{"formula": "MnAuO3", "sg": "P21/m", "case": "(100) surface, 13.3 Å film", "xc": "hybrid DFT (HSE06)", "remark": "not the ground state", "magnetic moment [μ_B/atom]": 0.67}
{"formula": "ZrHf₃O₈", "sg": "No. 111", "case": "neutral vacancy on the O sublattice (4-fold site), 24-atom simulation cell", "xc": "DFT (r2SCAN)", "calculated max. energy gap near EF [eV]": 2.957, "calculated highest occupied to lowest unoccupied eigenvalue gap [eV]": 1.621}
{"formula": "AuBe₁₂", "sg": "No. 139", "case": "In-on-Au substitution, sublattice concentration 1/4", "xc": "DFT (r2SCAN)", "lattice parameter along the a axis [Å]": 7.366, "c-axis length [Å]": 4.272, "mean distance between the dopant and its 20 nearest neighbours [Å]": 2.749, "ΔV/V (per-atom volumes) [%]": 1.456}
{"formula": "Au₅Pd₆Fe", "sg": "No. 65", "xc": "DFT-PBEsol", "longitudinal wave speed cL in a polycrystal [km s⁻¹]": 4.118, "speed of sound (shear waves, polycrystal) [km s⁻¹]": 1.820, "elastic Debye temperature θD [K]": 246.0}
{"formula": "hafnium trisulphide (HfS₃)", "sg": "No. 11", "xc": "HSE06+D3(BJ)", "electron band mass [m_0]": 0.58}
{"formula": "GaCoRuZr", "sg": "No. 216", "case": "(1 1 0) face, 10.8 Å thin film", "xc": "v2-sregTM", "density of states within about 0.2 eV of the Fermi energy [states/eV per atom]": 0.559}
{"formula": "nickel monoaluminide (NiAl)", "sg": "No. 156", "xc": "MACE-MPA-0 (machine-learned potential)", "formation energy [eV/atom]": -0.27, "lab value": "NiAl (Pm-3m): formation enthalpy -120 kJ/mol (thermochemical measurement)"}
{"formula": "Co₅La₂B₄", "sg": "No. 69", "case": "Ru-on-Co substitution (site 1 of 3), sublattice concentration 1/15", "xc": "PET-OMat-S (machine-learned potential)", "ΔE_sub [eV]": -0.32}
{"formula": "Sn₃Mg₄Ba₂Sb", "sg": "No. 115", "case": "neutral Sb antisite on the Mg site (site 1 of 3), 40-atom supercell, elemental reference states", "xc": "hybrid DFT (HSE06)", "remark": "doubtful: it includes the strain energy of another functional's geometry", "E_f [eV]": 1.04}
{"formula": "SrInP", "sg": "P4/nmm", "xc": "PET-MAD-S 1.6 (machine-learned potential)", "volume [Å³/atom]": 29.2}
{"formula": "ScHfGa6", "sg": "P4/mmm", "case": "neutral Hf-on-Sc antisite, 32-atom cell", "xc": "r²SCAN+SOC", "remark": "doubtful", "density of states within about 0.4 eV of the Fermi energy [states/eV per atom]": 0.316}
{"formula": "BiTiHf", "sg": "No. 62", "case": "neutral vacancy on the Bi sublattice, 24-atom supercell, elemental reference states", "xc": "DFT (r2SCAN)", "E_f [eV]": 2.18}